Computed values

Ca2Pb3O8 in C2/m, at 10 GPa by DFT (PBEsol) => calculated band gap 1.38 eV
CaAl2Ge2 in No. 164 by WC => density of states N(E) averaged over approximately E_F ± 0.2 eV 0.116 states/eV per atom
ordered In0.4Al0.6N in No. 166, +2% uniaxial strain along [11-20], other dimensions held by DFT (PBEsol) => E_strain 5.038 meV/atom, applied uniaxial stress (σ > 0 for tension) 8.142 GPa
cubic boron arsenide, -1% biaxial strain in the (110) plane by r2SCAN meta-GGA => calculated smallest direct gap 3.331 eV; vs experiment: unstrained BAs (zinc blende, F-43m): smallest direct gap = 4.12 eV (300 K, spectroscopic ellipsometry)